First-principles data

With AM05, we obtain for InNbO4 in P2/c (+2% biaxial strain in the (001) plane) a directionally averaged hole effective mass (harmonic mean) of 2.012 m_e.

Calculations on rhombohedral NiZrO3 in R-3, rhombohedral with TM (remark: doubtful: it includes the strain energy of another functional's geometry) yield a ΔEf of -2.35 eV per atom.

With WC, we obtain for tetragonal NiVGe in I4/mmm, tetragonal a calculated band gap of 0.00 eV.

Calculations on trigonal Sc6O in P-31m, trigonal (-1.2% equibiaxial strain in (0001)) with SevenNet-l3i5 (machine-learned potential) yield a volume per atom of 20.1 Å3/atom.

Calculations on SnGeSi4N8 in Pm (+0.5% uniaxial strain along [100]) with mBJ (remark: doubtful) yield a directionally averaged hole effective mass (harmonic mean) of 1.737 m_e.

With PET-OMat-S+D3(BJ) (machine-learned potential), we obtain for triclinic CsH5P2O8 in P-1, triclinic a volume per atom of 12.2 Å3/atom. In the lab, it shows a volume of 12.22 Å³/atom (diffraction).

With PBEsol, we obtain for tetragonal strontium aluminum tantalate in P4/mmm, tetragonal (initial space group P4/mmm, form 2) a volume per atom of 12.0 Å3/atom.

With r2SCAN, we obtain for tetragonal ditungsten boride in I4/mcm, tetragonal (-2.25% [001] uniaxial strain, lateral dimensions fixed) an average distance from each atom to its closest neighbor of 2.356 angstrom, a minimum first-shell distance around B of 2.327 angstrom and a longest B–X distance (X = first-shell neighbor) of 2.370 angstrom.